First-principles data

monoclinic Fe2 O5 P1 [C2/c, #15] | r2SCAN+U | site magnetic moment (max.) 3.93 Bohr magnetons | magnetisation μ_0M 0.00 T | energy change from FM to the most stable non-FM ordering -58 meV per magnetic atom [measured: Fe2 O5 P1 (Pnma): ordered moment = 4.22 μB (for Fe, the larger of two iron sites, at 12.1 K)]